Computed values

Formula  Space group  System  Functional  Remark  Result  experimental value
PtCaH₆  R-3m  -  r2SCAN  the crystal is unstable  reaction energy for H₂ evolution 0.17 eV per molecule  -
GaCuGe₂P₄  Pc  without spin polarization  r2SCAN+rVV10  -  formation enthalpy -0.23 eV per atom  -
Zr₅B₃  P-3m1  -  r2SCAN  -  formation enthalpy -0.57 eV per atom  -
Al₂O₈P₂  C2/c  -  HSE06  -  computed bandgap 6.85 eV  Al2O8P2 (phase not stated): optical gap 8.1 eV
cochromite (Cr₂CoO₄)  -  -  r2SCAN+U  -  volume 10.4 Å3/atom  volume 10.34 Å³/atom (diffraction)
Ti7MnC8  Fm-3m  -  r2SCAN  -  magnetic moment 0.17 μB/atom  -
RuNiZnO₄  P4₁22  -  r2SCAN+U  -  ρ 6.43 g/cm^3; decomposition energy (negative if stable) 19 meV/atom  -
SnAuCs₂  I-42m  -  r2SCAN  -  magnetic moment 0.00 μB/atom  -
Al₃Zr₅C₂  Cmcm  without spin polarization  r2SCAN  -  ρ 5.39 g/cm^3; atomisation energy per atom 6.15 eV per atom; total density of states (TDOS) at EF 0.315 per eV per atom  -
AlSi₃C₃N  P3m1  (10-10)-oriented surface  r2SCAN  may be polar  surface formation energy 2.67 J/m^2  -
Ti₂Mn₃CdO₈  C222₁  -  r2SCAN+U  -  magnetic moment 0.00 μB/atom  -
Pd₃NdH₄  Imm2  -  r2SCAN+rVV10  -  formation enthalpy -0.48 eV per atom  -
Mo₂ZnO₄  Fd-3m  -  r2SCAN+U  -  maximum magnetic moment on an individual atom 1.74 μ_B; volume magnetization μ0M 0.00 T; energy advantage of parallel spin alignment over the best alternative arrangement -226 meV per magnetic atom  -
GaHf₅As₃  P6₃/mcm  -  r2SCAN  -  shear modulus of elasticity 80.4 GPa; elastic modulus (E) 203 GPa  -
ScZn₂LiS₄  P3m1  -  r2SCAN+rVV10  -  bulk elastic modulus 68 GPa  -
ScAuTe₃  P-1  -  r2SCAN+rVV10  -  volume 30.0 Å3/atom  -
Ti₈K₇Te₁₆  R-3m  -  r2SCAN+rVV10  the magnetic order is undecided  maximum magnetic moment on an individual atom 0.87 μ_B; volume magnetization μ0M 0.09 T; spin polarization ratio at the Fermi energy (absolute value) 100 %; energy advantage of parallel spin alignment over the best alternative arrangement 0.0 meV per magnetic atom  -
SnPdGe  Pmn2₁  -  PBEsol  -  ρ 8.36 g/cm^3; total density of states (TDOS) at EF 0.39 per eV per atom  -
RuNi₂Li₃O₆  C2  -  r2SCAN+U  -  magnetic moment 0.00 μB/atom  -
LaCu5Si  P-1  -  r2SCAN  -  volume 15.8 Å3/atom  -
AlCu₃O₆  Pmma  -  r2SCAN+U  the magnetic order is undecided  maximum magnetic moment on an individual atom 0.78 μ_B; volume magnetization μ0M 0.18 T; spin polarization ratio at the Fermi energy (absolute value) 23 %; energy advantage of parallel spin alignment over the best alternative arrangement 1 meV per magnetic atom  -
CsPO₃  P2₁/c  -  r2SCAN, under hydrostatic pressure  -  bulk modulus under hydrostatic pressure 27 GPa  -
AuMnF₃  P2₁/c  -  r2SCAN+U  -  volume 13.5 Å3/atom  -
MnCuSb  F-43m  -  r2SCAN  -  bulk elastic modulus 84 GPa  bulk modulus 58.2 GPa (powder, synchrotron XRD in a diamond anvil cell)
Ca2Ni6AlO14  P21/m  (10-1) surface  r2SCAN  -  surface formation energy 1.14 J/m^2  -
Au₃AsSe₄  I-42m  (110)-oriented surface  r2SCAN+D4  -  surface formation energy 0.15 J/m^2  -
SnCa₂SiTe₆  C2/m  -  r2SCAN  -  computed bandgap 0.38 eV  -
Sn₂Al₃Nb₁₅  P4₂/m  -  r2SCAN  -  magnetic moment 0.00 μB/atom  -
Zn₆Hg₂RuNiY₂  R3m  -  r2SCAN  -  computed bandgap 0.00 eV  -
Zr₂Y₂O₂N₂I₃F  P2₁/m  -  HSE06  -  computed minimum direct energy gap 2.48 eV; computed band gap with SOC 2.25 eV  -
Cu₂RhTi₂Ge₂Si₂  Pmmn  -  r2SCAN  -  ρ 6.51 g/cm^3; decomposition energy (negative if stable) 130 meV/atom; atomisation energy per atom 4.82 eV per atom; total density of states (TDOS) at EF 0.33 per eV per atom  -
Co2FeSi  Fm-3m  -  r2SCAN  -  formation enthalpy -0.42 eV per atom  formation enthalpy -154 kJ/mol (powder, 298 K, high-temperature direct synthesis calorimetry)